With TM, we obtain for tetragonal lanthanum niobate (+1.6% equibiaxial strain in (001)) an E(ε) − E(0) of 4.927 meV/atom and an average in-plane stress (tensile positive) of 3.742 GPa.
Calculations on HfSe$_{10}$Sn$_{4}$ [P$\bar{3}$m1] with optB88-vdW yield a hole effective mass (harmonic mean over directions) of 0.776 mₑ.
Calculations on AlAuLaZn$_{2}$ [Imm2] with r²SCAN yield a volume of 20.3 A^3/atom.
With OFR2, we obtain for Cu$_{2}$FeSe$_{4}$Si [Fmm2] (remark: doubtful: it includes the strain energy of another functional's geometry) an E$_{f}$ of -0.29 eV/atom.
With r²SCAN+rVV10, we obtain for GeI$_{2}$ (germanium diiodide) [R$\bar{3}$m] a length of lattice vector a of 4.221 Å, a length of lattice vector c of 20.84 Å, a crystal density of 5.058 g/cm3, a nearest-neighbor distance averaged over all atoms of 3.000 Å and a mean nearest-neighbour (NN) distance of germanium for a coordination number of 6 of 3.000 Å.
With GGA-PBEsol, we obtain for Al$_{6}$As$_{4}$PSb [P3m1] an elastic modulus C$_{13}$ of 35.35 GPa, an elastic modulus C$_{33}$ of 144.6 GPa, an elastic modulus C$_{44}$ of 29.54 GPa, a Poisson's ratio (Hill) of 0.276, a Vickers hardness H$_{V}$ from an empirical formula of 5.556 GPa and an isotropic aggregate V$_{P}$ of 5.723 km s⁻¹.
With rVV10, we obtain for ordered Si$_{0.25}$Ge$_{0.75}$S$_{2}$ [P1] a VRH shear modulus G of 9.22 GPa, a VRH Young's modulus of 23.79 GPa, a maximum zone-centre vibrational frequency of the computational cell of 518.8 cm-1, a formation energy referenced to the P21/c phases of SiS$_{2}$ and GeS$_{2}$ of 0.853 meV/atom and a Poisson's ratio (Hill) of 0.290.
With HSE, we obtain for ordered Ba$_{1.5}$Sr$_{0.5}$SnS$_{4}$ [C2] a mean nearest-neighbour (NN) distance of strontium for a coordination number of 7 of 3.159 Å and a mean nearest-neighbour (NN) distance of barium for a coordination number of 7 of 3.283 Å.
With GGA-PBEsol, we obtain for Ge3 S1 Se1 Te1 [No. 8] a volume of 22.5 A^3/atom.
With rev-vdW-DF2, we obtain for LiGaSe$_{2}$ (lithium gallium selenide) [P3m1] a volume of 23.7 A^3/atom. When LiGaSe2 (Pna21) is measured, the volume is 22.98 Å³/atom (diffraction).
With GGA-PBEsol, we obtain for AlPdTa [I4mm] a resistivity ρ at 300 K of 14.7 μΩ-cm.
Calculations on AlBa$_{2}$O$_{5}$Y [Imma] with GGA-PBEsol yield a conduction-band effective mass of 0.55 mₑ.